Calculated properties

| crystal | space group | system | method | result | expt. |
|---|---|---|---|---|---|
| hexagonal-diamond germanium | P63/mmc | uniaxial strain ∥ [11-20]: -0.5% | DFT-LDA | wavenumber of the lowest-lying optical phonon at the Brillouin zone centre (negative if imaginary) 52.77 1/cm | - |
| TiO2 | P42/nmc | at 2 GPa | GGA-PBE | wavenumber of the lowest-lying optical phonon at the Brillouin zone centre (negative if imaginary) -74.52 1/cm | - |
| orthorhombic InScGaN3 | Imm2 | - | GGA-PBEsol | wavenumber of the lowest-lying optical phonon at the Brillouin zone centre (negative if imaginary) -96.88 1/cm; mean electronic dielectric constant ε∞ 9.468; long-wavelength index of refraction (isotropic average) 3.077 | - |
| TiWC | P3m1 | - | GGA-PBEsol | wavenumber of the lowest-lying optical phonon at the Brillouin zone centre (negative if imaginary) 185.9 1/cm | - |
| trigonal ordered Cd0.5Zn0.5S | P3m1 | - | GGA-PBE | wavenumber of the lowest-lying optical phonon at the Brillouin zone centre (negative if imaginary) 29.93 1/cm | - |
| trigonal tellurium | - | (0001)-plane biaxial strain: +2% | r²SCAN | wavenumber of the lowest-lying optical phonon at the Brillouin zone centre (negative if imaginary) 78.82 1/cm | - |
| rhombohedral gallium oxide | R3m | at the lattice parameters of Al2O3 | GGA-PBEsol | wavenumber of the lowest-lying optical phonon at the Brillouin zone centre (negative if imaginary) 136.4 1/cm; mean electronic dielectric constant ε∞ 3.962; long-wavelength index of refraction (isotropic average) 1.991; birefringence (ne − no) -0.056 | unstrained Ga2O3 (C2/m): refractive index = 1.93; unstrained Ga2O3 (β, C2/m): electronic permittivity = 3.57 |
| B2PN | - | nanosheet, isotropic in-plane strain of +3% | GGA-PBEsol | wavenumber of the lowest-lying optical phonon at the Brillouin zone centre (negative if imaginary) 160.2 1/cm | - |
| tetragonal Pb3S2Se | I4/mmm | (001)-plane biaxial strain: +1% | DFT-LDA | wavenumber of the lowest-lying optical phonon at the Brillouin zone centre (negative if imaginary) -60.48 1/cm | - |
| 4H-carbon | - | - | GGA-PBEsol | wavenumber of the lowest-lying optical phonon at the Brillouin zone centre (negative if imaginary) 388.2 1/cm | - |
| zincblende gallium arsenide | - | strained +2.25% in shear between [110] and [001] | GFN1-xTB (tight binding) | wavenumber of the lowest-lying optical phonon at the Brillouin zone centre (negative if imaginary) 208.7 1/cm | - |
| tetragonal indium phosphide | I4/mcm | - | MACE-MPA-0 (machine-learned potential) | wavenumber of the lowest-lying optical phonon at the Brillouin zone centre (negative if imaginary) -139.5 1/cm | - |
| InAl2NAs2 | I-4m2 | - | PET-OMat-S (machine-learned potential) | wavenumber of the lowest-lying optical phonon at the Brillouin zone centre (negative if imaginary) 56.84 1/cm | - |
| rhombohedral ordered AlP0.5Sb0.5 | R3m | (0001)-plane biaxial strain: -2% | GGA-PBE | wavenumber of the lowest-lying optical phonon at the Brillouin zone centre (negative if imaginary) 72.81 1/cm | - |
| rhombohedral lanthanum aluminate | - | (0001)-plane biaxial strain: +3%, cell clamped out of plane | DFT-LDA | wavenumber of the lowest-lying optical phonon at the Brillouin zone centre (negative if imaginary) 65.38 1/cm | - |
| orthorhombic WHfSi4 | Amm2 | - | MACE-MPA-0 (machine-learned potential) | wavenumber of the lowest-lying optical phonon at the Brillouin zone centre (negative if imaginary) 54.66 1/cm | - |
| tetragonal ordered Al0.5In0.5N | P-4m2 | - | GGA-PBE | wavenumber of the lowest-lying optical phonon at the Brillouin zone centre (negative if imaginary) 200.6 1/cm | - |
| trigonal ordered Ga0.5Al0.5As | P3m1 | (0001)-plane biaxial strain: -2.4% | PET-OMat-S (machine-learned potential) | wavenumber of the lowest-lying optical phonon at the Brillouin zone centre (negative if imaginary) 60.13 1/cm | - |
| trigonal zinc silicon nitride | P3m1 | (0001)-plane biaxial strain: +2.25%, cell clamped out of plane | MACE-MPA-0 (machine-learned potential) | wavenumber of the lowest-lying optical phonon at the Brillouin zone centre (negative if imaginary) 165.8 1/cm | - |
| cubic cesium cadmium chloride | Pm-3m | - | GGA-PBEsol | wavenumber of the lowest-lying optical phonon at the Brillouin zone centre (negative if imaginary) 47.84 1/cm; mean electronic dielectric constant ε∞ 3.572; long-wavelength index of refraction (isotropic average) 1.890; birefringence (ne − no) 0.000 | CsCdCl3 (P63/mmc): refractive index = 1.75 (at 589 nm, along c, grain immersion in white light) |
| hexagonal ordered Ge0.75Si0.25 | P-6m2 | +2% strain along the [0001] axis, no transverse cell relaxation | PET-OMAD-S (machine-learned potential) | wavenumber of the lowest-lying optical phonon at the Brillouin zone centre (negative if imaginary) 52.60 1/cm | - |
| orthorhombic disilicon dinitride oxide | Cmc21 | (010)-plane biaxial strain: -2.4% | PET-OMAD-S+D3(BJ) (machine-learned potential) | wavenumber of the lowest-lying optical phonon at the Brillouin zone centre (negative if imaginary) 167.3 1/cm | - |
| Al2SeS | P-6m2 | - | PBE+D3(BJ) | wavenumber of the lowest-lying optical phonon at the Brillouin zone centre (negative if imaginary) 25.34 1/cm; mean electronic dielectric constant ε∞ 6.418; long-wavelength index of refraction (isotropic average) 2.533; birefringence (ne − no) -0.320 | - |
| zincblende zinc telluride | - | (001)-plane biaxial strain: +1.6% | PBE+D3(BJ) | wavenumber of the lowest-lying optical phonon at the Brillouin zone centre (negative if imaginary) 190.7 1/cm | - |
| GaVC2 | R3m | - | PET-MAD-S 1.6 (machine-learned potential) | wavenumber of the lowest-lying optical phonon at the Brillouin zone centre (negative if imaginary) 149.4 1/cm | - |
| orthorhombic Zn2MgO3 | Imm2 | uniaxial strain ∥ [001]: +1.2% | GGA-PBEsol | wavenumber of the lowest-lying optical phonon at the Brillouin zone centre (negative if imaginary) 117.8 1/cm; mean electronic dielectric constant ε∞ 4.168; long-wavelength index of refraction (isotropic average) 2.042 | - |
| monoclinic zirconium tetrachloride | P2/c | (001)-plane biaxial strain: -2.4% | PBE+D3(BJ) | wavenumber of the lowest-lying optical phonon at the Brillouin zone centre (negative if imaginary) 51.64 1/cm; mean electronic dielectric constant ε∞ 3.494; long-wavelength index of refraction (isotropic average) 1.869 | - |
| orthorhombic strontium titanate | Amm2 | uniaxial strain ∥ [001]: -1.5% | GGA-PBE | wavenumber of the lowest-lying optical phonon at the Brillouin zone centre (negative if imaginary) -113.3 1/cm; mean electronic dielectric constant ε∞ 6.074; long-wavelength index of refraction (isotropic average) 2.464 | unstrained SrTiO3 (Pm-3m): electronic permittivity = 6.1 (from refractive index squared), refractive index = 2.49 (average index) |
| tetragonal ordered Cd0.25Zn0.75O | I-42m | - | GGA-PBEsol | wavenumber of the lowest-lying optical phonon at the Brillouin zone centre (negative if imaginary) 101.9 1/cm | - |
| Al3As2Sb | Imm2 | +1.6% uniaxial strain along [100] | DFT-LDA | wavenumber of the lowest-lying optical phonon at the Brillouin zone centre (negative if imaginary) 76.94 1/cm | - |
| cubic ZrPbSr2O6 | Fm-3m | 7.5 GPa | SevenNet-0 (machine-learned potential) | wavenumber of the lowest-lying optical phonon at the Brillouin zone centre (negative if imaginary) -200.8 1/cm | - |
| monoclinic ordered Mg0.4Zn0.6O | Cm | - | MACE-MPA-0 (machine-learned potential) | wavenumber of the lowest-lying optical phonon at the Brillouin zone centre (negative if imaginary) 105.4 1/cm | - |